[TPSSh] V2CaO6 (space group C2/m, #12), uniaxial strain ∥ [001]: +0.5%: calculated minimum direct band gap = 3.927 eV
[GW (G₀W₀@PBE)] TaKO3 (space group Pm-3m, #221), uniaxial strain ∥ [001]: +2.4%: calculated minimum direct band gap = 4.016 eV [observed: unstrained TaKO3 (Pm-3m): smallest direct gap 4.15 eV (295 K, spectroscopic ellipsometry)]
[HSE06] MgCa3PAsI2 (space group Pm, #6): calculated minimum direct band gap = 2.239 eV
[HSE06] Hg3Cd2ZnTe6 (space group P3m1, #156): calculated minimum direct band gap = 0.591 eV
[WC] Sr2Ca2SbBiO (space group I4mm, #107): calculated minimum direct band gap = 0.871 eV
[r²SCAN+rVV10] NaH4WNS4 (space group I-4): calculated minimum direct band gap = 2.046 eV
[vdW-DF] H (space group Pa-3), at 3 GPa: calculated minimum direct band gap = 10.11 eV [observed: H2 (solid, P63/mmc) at ambient pressure: band gap 15.0 eV (solid molecular hydrogen)]
[PBEsol] ZrKCs2OH5 (space group I4mm, #107): calculated minimum direct band gap = 2.228 eV